Calculated properties

Q: What does SevenNet-l3i5 (machine-learned potential) give for AgCuF6 in C2?
A: The volume per atom is 12.8 Å³ per atom.

Q: What does SCAN+rVV10 give for ZrTa2MoS8 in Pmm2 (remark: doubtful: a missing or small moment may come from starting with too little spin, or none)?
A: The magnetic moment is 0.00 μ_B/atom.

Q: What does DFT (LDA) give for a sheet of PdPtSe4 in C2/m (1 layer)?
A: The energy of cleavage is 0.60 J m⁻².

Task: estimate the r2SCAN+D3(BJ) result for Au2Rb4O in C2/m.
Answer: volume per atom 31.8 Å³ per atom

Q: What does DFT-r2SCAN give for AlAgS2O8 in C2/m (remark: doubtful)?
A: The direction-averaged hole mass mh (harmonic mean) is 3.804 m₀.

Task: estimate the r2SCAN+SOC result for Re substituting for In in orthorhombic LaInO3 in Pnma (25% Re).
Answer: net magnetic moment of the simulation cell (spin only) 1.928 μB, maximum atom-resolved spin moment 1.603 μB and magnitude of the largest atomic orbital magnetic moment 0.089 μB

Q: What does DFT-PBEsol give for the (110) NiLa2 surface in C2/m (10.5 Å film)?
A: The surface energy per unit area is 0.98 J m⁻².

Task: estimate the DFT-PBEsol result for Al3Ag4 in R3m.
Answer: calculated band gap Eg 0.00 eV

Q: What does DFT (LDA) give for the (110) Ru2BaO8 surface in C2/m (4.7 Å film) (remark: doubtful: it includes the strain energy of another functional's geometry)?
A: The surface energy per unit area is 0.23 J m⁻².

Q: What does PET-OMAD-S (machine-learned potential) give for the (001) surface of RuPS in P21/c (8.1 Å film)?
A: The surface energy per unit area is 1.05 J m⁻².

Task: estimate the DFT-r2SCAN result for a Ge dopant on a Si site (site 1 of 6) in PtSi3As2 in P1 (1 in 18).
Answer: lattice parameter a 4.992 Å, unit cell dimension b 5.684 Å, lattice constant c 8.345 Å, average distance from the dopant site to its 4 nearest neighbors 2.424 Å and lattice volume change on a per-atom basis 0.511 %

Q: What does DFT-PBEsol give for the (010) surface of Zr5TiZn6 in Cmmm (20.7 Å film)?
A: The workfunction is 4.03 eV.

Q: What does DFT-HSE06 give for the (010) In3ScY2Se6 surface in C2/m (12.0 Å film)?
A: The mean NN distance is 2.846 Å, the z_max − z_min of the slab's atomic positions is 10.15 Å and the minimum distance between any two atoms is 2.698 Å.

Q: What does DFT-r2SCAN give for the (110) GaNbHf2 surface in P4/mmm (9.7 Å film)?
A: The workfunction is 4.38 eV.

Q: What does DFT-HSE06 give for a vanadium dopant on a Ta site (site 3 of 3) in Al2Ta5ZrC4 in P-3m1 (1 in 20)?
A: The energy of substitution is 0.90 eV.

Task: estimate the DFT-PBEsol result for Ir6Sc2B in Fm-3m (remark: doubtful).
Answer: DOS near EF (about ±0.4 eV) 0.447 states/eV per atom

Q: What does DFT-r2SCAN give for IrY3 in Pnma?
A: The lattice parameter a is 7.244 Å, the unit cell dimension b is 9.291 Å, the lattice constant c is 6.458 Å, the ρ is 7.014 g/cm³, the mean NN distance is 2.796 Å and the minimum distance between any two atoms is 2.739 Å.
Experimentally, it has a = 7.247, b = 9.276, c = 6.404 Å (cementite Fe3C-type orthorhombic, Pnma setting, powder XRD, on the paper's own axes).

Task: estimate the DFT-r2SCAN result for an O dopant on a F site in lithium fluoride in I4/mmm (under -1.6% of biaxial strain in the (001) plane, 25% O).
Answer: net magnetic moment of the simulation cell (spin only) 1 μB and maximum atom-resolved spin moment 0.771 μB

Task: estimate the optB86b-vdW result for the (110) Ir2TaMg surface in P4/mmm (8.5 Å film) (remark: doubtful: it includes the strain energy of another functional's geometry).
Answer: surface energy per unit area 2.44 J m⁻²

Task: estimate the PET-OMat-S (machine-learned potential) result for InAgBaP2 in C2/m (remark: without LO-TO splitting).
Answer: highest Γ-point phonon frequency 299 cm⁻¹

Q: What does r2SCAN+D3(BJ) give for an As dopant on a Se site (next to 3 Pt) in PtHfS2Se2 in P3m1 (1 in 8) (remark: doubtful: the moment doesn't fit the electron count, so bands are partly filled on this k-mesh)?
A: The net magnetic moment of the simulation cell (spin only) is 0.889 μB and the maximum atom-resolved spin moment is 0.191 μB.

Q: What does DFT-r2SCAN give for the (11-20) AlV4MgC2 surface in P-6m2 (7.3 Å film)?
A: The surface energy per unit area is 2.73 J m⁻².

Task: estimate the DFT-HSE06 result for the neutral Au self-interstitial in AlAu6La2 in P-3m1 (27-atom cell).
Answer: DOS near EF (about ±0.4 eV) 0.406 states/eV per atom

Q: What does RPA@r2SCAN give for Li3PSO3 in Cm (remark: doubtful: it includes the strain energy of another functional's geometry)?
A: The ΔEf is -2.17 eV per atom.